Calculations on quicklime (CaO) in #221 (pressure: 6 GPa) with AM05 yield a cell volume per atom of 11.6 Å³ per atom. In experiments on CaO (Fm-3m) at ambient pressure, the volume is 13.92 Å³/atom (298 K, diffraction).

Calculations on ordered Hg0.6Zn0.4S in #160 (ε_biax = -1% in the (11-20) plane) with Stillinger-Weber (force field) yield a cell volume per atom of 22.6 Å³ per atom.